DFT results

| Crystal | Space group | System | Functional | Remark | Result | experimental value |
|---|---|---|---|---|---|---|
| AlRh | I41/amd | on the lattice of AlCu | r²SCAN | - | average nearest-neighbor distance 2.607 Å; average distance from the Rh site to its 12 nearest neighbors 2.653 Å | - |
| RbLiMgSe2 | I-4m2 | - | r²SCAN | - | lattice thermal conductivity (κxx + κyy + κzz)/3 at 300 K 1.754 W/(m·K); lattice thermal conductivity perpendicular to the c axis at 300 K 2.187 W/(m·K); c-axis lattice thermal conductivity at 300 K 0.888 W/(m·K); lattice thermal conductivity (κxx + κyy + κzz)/3 at 300 K with one isotope per element 1.807 W/(m·K) | - |
| AgAlSiSe4 | I-4 | - | HSE06 | without LO-TO splitting | top zone-centre optical mode 423 cm⁻¹ | - |
| wurtzite CdS | - | - | r²SCAN | - | V/N 25.5 Å3/atom | volume = 25.12 Å³/atom (diffraction) |